Formula & Symmetry & System & experiment & Functional & Volume [Å³ per atom] \\
\hline
CsNaH2O2 & Pm & - & - & PBE+D3 & 18 \\
HfSiC$_{2}$ & No. 156 & - & - & DFT (PBE) & 13 \\
HgPbSSe & No. 160 & - & - & WC & 31 \\
WC-type VN & - & - & VN (Fm-3m): volume 8.79 Å³/atom (diffraction) & DFT (PBE) & 9 \\
pyrite-type Bi$_{2}$Pt & No. 205 & - & volume 25.09 Å³/atom (diffraction) & DFT (PBE) & 27 \\
Al$_{5}$InSb$_{6}$ & No. 156 & - & - & RPBE & 32 \\
half-Heusler CoNbSb & - & - & - & rVV10 & 18 \\
Ni$_{6}$FeMn & No. 123 & (001) plane strained biaxially by -2.4% & - & DFT (PBEsol) & 10 \\
w-BN & - & pressure: 8 GPa & BN (F-43m) at ambient pressure: volume 5.91 Å³/atom (diffraction) & DFT (PBE) & 6 \\
Ag2PdSn & Pm & - & - & DFT (PBE) & 18 \\
cubic perovskite PbRbI$_{3}$ & - & - & - & PBE+SOC & 52 \\
double perovskite MoNiBa$_{2}$O$_{6}$ & No. 225 & - & volume 13.03 Å³/atom (diffraction) & PET-OMat-S (machine-learned potential) & 14 \\